Computed values

Li in Fm$\bar{3}$m, cubic | MEAM (force field) | volume 21 Å³/atom; vs expt.: volume 21.35 Å³/atom (diffraction)
Cd$_{4}$Se$_{3}$Te in P3m1, trigonal | DFT-PBEsol | lowest optical phonon at the zone centre (negative if imaginary) 24.02 cm⁻¹